## Sr3AsP (P3m1)
DFT (PBEsol) results
density: 4.009 g/cm3
average nearest-neighbor distance: 3.089 angstrom
average distance from P to its 8 nearest neighbors: 3.205 angstrom
average distance from As to its 8 nearest neighbors: 3.219 angstrom

## Cr3VB2 (Fmm2, orthorhombic)
vdW-DF3-opt2 results
average volume per atom: 9.5 Å³ per atom

## NiZrGeSi (Pmn2_1, orthorhombic)
AM05 results
average volume per atom: 14.7 Å³ per atom

## TaWS3Te (P3m1)
rVV10 results
frequency of the lowest Γ-point optical mode (negative values denote imaginary frequencies): 21.61 cm^-1

## LuSi2TaO8 (I-4)
DFT (r2SCAN) results
remark: without LO-TO splitting
highest Γ-point phonon frequency: 889 cm^-1

## GaPdLi2 (F-43m, cubic)
DFT (PBEsol) results
electrical resistivity at 300 K: 8.4 μΩ·cm

## ordered In0.75Ga0.25As0.75Sb0.25 (Pm, monoclinic), at the lattice parameters of In3GaP3Sb
PET-MAD-S 1.6 (machine-learned potential) results
remark: without LO-TO splitting
highest Γ-point phonon frequency: 250 cm^-1

## TaSi7C2Ge6 (Imm2, orthorhombic)
GFN1-xTB (tight binding) results
density of electronic states g(E) within roughly 0.4 eV on either side of the Fermi level: 0.459 states/eV per atom

## PdPtTiY (F-43m, cubic)
vdW-DF2 results
density of electronic states g(E) within roughly 0.2 eV on either side of the Fermi level: 1.338 states/eV per atom
average Fermi velocity: 2.608 10⁵ m/s

## Al2CuSe3Br (Cm, monoclinic), at the lattice parameters of CuAl2Se3I
DFT (PBEsol) results
remark: doubtful
low-frequency dielectric constant: 8.2

## ordered Ge0.25Si0.75O2 (C2/m, monoclinic)
DFT-LDA results
calculated minimum direct energy gap: 3.984 eV

## copper(I) tetracyanoborate (P-43m, cubic), -3% strain applied along the [001] axis
DFT (PBEsol) results
low-frequency dielectric constant: 3.4

## TlMg3N (Pm-3m, cubic)
OFR2 results
density of electronic states g(E) within roughly 0.2 eV on either side of the Fermi level: 0.284 states/eV per atom

## carbon dioxide (Cc, monoclinic)
DFT (r2SCAN) results
average distance from the C site to its 4 nearest neighbors: 1.390 angstrom

## strontium monotelluride (P6_3/mmc, hexagonal), pressure: 6 GPa
DFT (PBEsol) results
calculated VBM–CBM gap: 1.32 eV
experimental value: SrTe (Fm-3m) at ambient pressure: smallest direct gap 3.6 eV (optical spectroscopy)

## Sc2B2AlN5 (R3m, rhombohedral)
DFT (r2SCAN) results
frequency of the lowest Γ-point optical mode (negative values denote imaginary frequencies): -563.0 cm^-1
orientationally averaged electronic relative permittivity ε_r,∞: 8.793
directionally averaged long-wavelength refractive index: 2.965

## YBa2SbO6 (Fm-3m, cubic), at the lattice parameters of Ba2ScSbO6
B3PW91 results
calculated minimum direct energy gap: 6.750 eV

## Ba3NiO4 (I4/mmm), on the lattice of Ba3PtO4
PET-MAD-S 1.6 (machine-learned potential) results
remark: without LO-TO splitting
highest Γ-point phonon frequency: 526 cm^-1

## Al3Mn4Si (P4/mmm, tetragonal), (001) plane strained biaxially by +0.75%
PBEsol+SOC results
density of electronic states g(E) within roughly 0.2 eV on either side of the Fermi level: 0.840 states/eV per atom
highest spin moment of any atom: 1.934 μB
highest atom-resolved orbital moment m_L in absolute value: 0.047 μB

## ordered CaSe0.25Te0.75 (Cmmm, orthorhombic)
DFT (r2SCAN) results
lattice parameter a: 8.878 angstrom
lattice parameter b: 12.54 angstrom
cell length c: 4.433 angstrom
density: 4.184 g/cm3
average nearest-neighbor distance: 3.101 angstrom

## LiCaCoH6 (F-43m), -1% biaxial strain in the (110) plane
DFT (r2SCAN) results
remark: without LO-TO splitting
highest Γ-point phonon frequency: 1912 cm^-1

## SnCdAg2S2Se2 (C2, monoclinic)
DFT (r2SCAN) results
ΔH_f: -0.44 eV atom⁻¹

## aluminium monoxycarbide (I-42d, tetragonal), -2% strain applied along the [100] axis
PET-OMAD-S (machine-learned potential) results
average volume per atom: 11.2 Å³ per atom

## potassium bisulfide (P2_1/m, monoclinic)
PET-MAD-S 1.6+D3(BJ) (machine-learned potential) results
frequency of the lowest Γ-point optical mode (negative values denote imaginary frequencies): 57.46 cm^-1

## Si5C (P3m1, trigonal), (0001) plane strained biaxially by +1.6%
DFT (r2SCAN) results
perpendicular strain ε_⊥ along the (0001) normal: -0.596 %

## AlPSe4 (I-4, tetragonal)
DFT (PBEsol) results
ΔH_f: -0.35 eV atom⁻¹

## NaCl2 (C2/m, monoclinic)
hybrid DFT (HSE06) results
remark: doubtful: it relaxed to a cell whose proportions differ from the given one's by over 8%
average volume per atom: 27.3 Å³ per atom

## Al3Rh2Ti (P4/mmm, tetragonal), (001) plane strained biaxially by +0.75%
HISS results
remark: without LO-TO splitting
highest Γ-point phonon frequency: 408 cm^-1

## La2Al (P4/mmm, tetragonal)
hybrid DFT (HSE06) results
compression modulus: 36 GPa

## L12 Rh3Zr, (111) plane strained biaxially by +3.6%
PET-MAD-S 1.6 (machine-learned potential) results
frequency of the lowest Γ-point optical mode (negative values denote imaginary frequencies): 111.3 cm^-1

## Pt8Co (I4/mmm, tetragonal), +1.5% biaxial (001) strain at constant perpendicular cell length
DFT-LDA results
total magnetic moment per atom: 0.45 μB per atom

## AuNi4Sc (F-43m, cubic), +3.6% strain applied along the [111] axis
rev-vdW-DF2 results
average volume per atom: 13.2 Å³ per atom